First-principles data

CHGNet 0.3.0+D3(BJ) (machine-learned potential) run on C₄H₁₂Sn (space group Pnma, No. 62) finished: atomic volume = 8.1 A^3/atom
PET-OMat-S (machine-learned potential) run on Ta₄SnC₂As (space group P6̄m2, No. 187) finished: atomic volume = 15.1 A^3/atom
DFT (PBEsol) run on ZnGeH₆ (space group R3̄, No. 148) finished: atomic volume = 10.2 A^3/atom
DFT (r2SCAN) run on AlB₄Sb₅ (space group Imm2, No. 44) finished: atomic volume = 20.2 A^3/atom
DFT (r2SCAN) run on Pd₂NiGe₄ (space group R3̄m, No. 166) finished: atomic volume = 16.4 A^3/atom
PET-OMat-S (machine-learned potential) run on Ti₃Cu₄ (space group I4/mmm, No. 139), biaxially strained by -2.4% in the (001) plane finished: atomic volume = 13.7 A^3/atom; vs experiment: unstrained Ti3Cu4 (I4/mmm): volume = 13.86 Å³/atom (diffraction)
rev-vdW-DF2 run on LiH3O2 (space group C2/m), -1.5% biaxial strain in the (001) plane finished: atomic volume = 7.4 A^3/atom; vs experiment: unstrained LiH3O2 (C2/m): volume = 7.59 Å³/atom (diffraction)
MACE-MPA-0 (machine-learned potential) run on NbWCr₂ (space group Fm3̄m, No. 225) finished: atomic volume = 14.4 A^3/atom
DFT (PBEsol) run on wurtzite-stannite Ag₂HgSnSe₄, [010] axis strained uniaxially by +2% finished: atomic volume = 27.5 A^3/atom; vs experiment: unstrained Ag2HgSnSe4 (Pmn21): volume = 27.13 Å³/atom (diffraction)
DFT (PBEsol) run on Rb₂Pt₃S₄ (space group Fmmm, No. 69), biaxially strained by -1% in the (001) plane finished: atomic volume = 24.4 A^3/atom; vs experiment: unstrained Rb2Pt3S4 (Fmmm): volume = 25.59 Å³/atom (diffraction)
r²SCAN+D3(BJ) run on GeIBr₂ (space group C2/m, No. 12), under 2 GPa finished: atomic volume = 32.7 A^3/atom
BEEF-vdW run on RhTeBr (space group P3m1, No. 156) finished: atomic volume = 27.9 A^3/atom
DFT (r2SCAN) run on Sn₃PbO₈ (space group Pm, No. 6), biaxially strained by -1% in the (001) plane finished: atomic volume = 12.1 A^3/atom
r²SCAN+D3(BJ) run on Te2Se (space group P63mc) finished: atomic volume = 30.3 A^3/atom
DFT (r2SCAN) run on Ti₂IrRhCo₂Al₂ (space group P4̄m2, No. 115) finished: atomic volume = 13.4 A^3/atom
r²SCAN+rVV10 run on GeBi₂Te₄ (space group R3m, No. 160), R3m atomic arrangement with 20% mixed pairs finished: atomic volume = 32.7 A^3/atom; vs experiment: GeBi2Te4 (R-3m): volume = 29.61 Å³/atom (diffraction)